DFT results

GW (G0W0 from PBE) gives HfO2 in P42/nmc (-3% biaxial strain in the (001) plane) a calculated energy band gap of 6.28 eV. Experimentally, unstrained HfO2 (monoclinic, P21/c) has a band gap of 6.0 eV (approximate).
DFT (PBEsol) gives Li₂IrGa in F-43m, No. 216 a lowest optical phonon frequency at Γ (imaginary shown as negative) of 174.2 cm^-1.
DFT (PBEsol) predicts that theta-TaN in P-6m2 (+2.4% biaxial strain in the (0001) plane, other dimensions held) has a nearest-neighbor distance averaged over all atoms of 2.247 Å, a minimum first-shell distance around Ta of 2.247 Å and a longest Ta bond length in the first coordination shell of 2.247 Å.
DFT (r2SCAN) predicts that TiSiO4 in Imm2 (at 7.5 GPa) has a lattice parameter a of 5.476 Å, a unit cell dimension b of 7.700 Å, a c-axis lattice parameter of 9.186 Å, a crystallographic density Dx of 2.400 g/cc, a nearest-neighbor distance averaged over all atoms of 1.644 Å and a mean distance between the titanium site and the 4 closest atoms of 1.796 Å.
DFT (PBE) predicts that HfZrS4 in Pc has an effective mass of electrons of 0.66 m_0.
DFT (r2SCAN) predicts that a 2D sheet of Sn₂S₃Se has a conduction band minimum below the vacuum level of 5.24 eV.
DFT (PBEsol) gives CuAl₅ in R-3c, No. 167 (lattice fixed to that of MoAl₅) a nearest-neighbor distance averaged over all atoms of 2.720 Å and a mean distance between the copper site and the 12 closest atoms of 2.776 Å.
SevenNet-0 (machine-learned potential) predicts that In₂AsSb in P3m1, No. 156 has a lowest optical phonon frequency at Γ (imaginary shown as negative) of 41.42 cm^-1.
MACE-MPA-0 (machine-learned potential) predicts that GeSiO₄ in Cmmm, No. 65 (uniaxially strained by +2.4% along [001]) has a strain energy per atom of 7.183 meV per atom and a uniaxial stress (+ tensile, − compressive) of 10.58 GPa.
DFT (LDA) predicts that VWCN in Pmn2₁, No. 31 has an atomic volume of 9.2 Å³ per atom.
MACE-MPA-0 (machine-learned potential) gives Sn₃PbSe₂Te₂ in I4/mmm, No. 139 (+3% equibiaxial strain in (001)) an atomic volume of 32.6 Å³ per atom.
DFT (PBE) gives SiO₂ in C2/c, No. 15 (-1.6% equibiaxial strain in (010)) (remark: doubtful) a hole effective mass mh* harmonically averaged over directions of 2.938 m_0.
rVV10 gives InGaSe2 in P63mc a VRH shear modulus G of 14.62 GPa, a Young's modulus (Voigt–Reuss–Hill average) of 37.56 GPa, an elastic constant C11 of 67.84 GPa, an elastic constant C12 of 20.67 GPa, an elastic constant C13 of 13.40 GPa and an elastic constant C33 of 40.79 GPa.
SevenNet-l3i5 (machine-learned potential) predicts that hexagonal close-packed Ti has an atomic volume of 17.4 Å³ per atom. In the lab, it shows a volume of 17.66 Å³/atom (diffraction).
DFT (PBEsol) gives Pb₂HfTiO₆ in Pmm2, No. 25 (under biaxial strain of +1% in the (001) plane, other dimensions fixed) a lowest optical phonon frequency at Γ (imaginary shown as negative) of -68.07 cm^-1.
hybrid DFT (HSE06) gives GeZrO3 in Pm-3m a calculated energy band gap of 2.55 eV.
optB88-vdW predicts that LaLuAl₂O₆ in R3, No. 146 (+0.5% equibiaxial strain in (0001)) has a calculated smallest direct gap of 5.349 eV.
DFT (PBE) predicts that MgGeN₂ in P3m1, No. 156 has a bulk modulus of 128 GPa.
DFT (r2SCAN) gives In₄Te₂SeS in P3m1, No. 156 (+0.75% equibiaxial strain in (0001)) a calculated smallest direct gap of 0.508 eV.
DFT (PBE) predicts that HfZr₂N₃ in Cmmm, No. 65 (remark: doubtful: it includes the strain energy of another functional's geometry) has a total-energy difference E − E(ordered Cmcm) of 2.912 meV per atom.
SevenNet-0 (machine-learned potential) gives Al₂SnO₅ in Cmcm, No. 63 a ΔHf of -2.47 eV/atom.
PW91 gives CoSbS in P2₁3, No. 198 an atomic volume of 16.9 Å³ per atom. In experiments on CoSbS (Pmn21), the volume is 17.15 Å³/atom (diffraction).
DFT (PBEsol) gives a 2D sheet of CoBrCl a largest atomic spin magnetic moment of 2.428 Bohr magnetons.
DFT (r2SCAN) gives 3R-CuRhO₂ a lattice parameter a of 3.089 Å, a c-axis lattice parameter of 17.07 Å, a crystallographic density Dx of 7.008 g/cc and a nearest-neighbor distance averaged over all atoms of 1.887 Å. Experimentally, it has a = 3.08, c = 17.09 Å.
DFT (PBEsol) predicts that Fe₃CoPdNi₇ in Pmm2, No. 25 has a longest Fe bond length in the first coordination shell of 2.586 Å.
optB88-vdW gives Mo₂Se₃Te in P3m1, No. 156 a ΔHf of -0.51 eV/atom.
DFT (PBE) predicts that AgCuO₄ in Imma, No. 74 (remark: doubtful) has a ΔHf of 0.17 eV/atom.
EAM (force field) gives CoPd₂Ni₃ in C2, No. 5 (uniaxially strained by -1% along [001]) an atomic volume of 12.5 Å³ per atom.
GW (G0W0 from PBE) gives AlIn₃O₆ in R3, No. 146 (+1.6% equibiaxial strain in (0001)) a calculated energy band gap of 2.60 eV.
DFT (PBE) gives Mg₄SeTe₃ in P3m1, No. 156 (+0.5% equibiaxial strain in (0001)) a lowest optical phonon frequency at Γ (imaginary shown as negative) of 31.75 cm^-1, a ⟨ε∞⟩ of 5.336 and a polarization-averaged long-wavelength refractive index of 2.310.
SevenNet-0 (machine-learned potential) predicts that SrCaRu₂O₆ in I-42m, No. 121 (uniaxially strained by -1% along [100]) has a strain energy per atom of 0.418 meV per atom and a uniaxial stress (+ tensile, − compressive) of -1.089 GPa.
DFT (PBEsol) predicts that rock-salt YN in Fm-3m (+1.6% uniaxial strain along [110], other dimensions held) has a strain energy per atom of 3.560 meV per atom and a uniaxial stress (+ tensile, − compressive) of 5.248 GPa.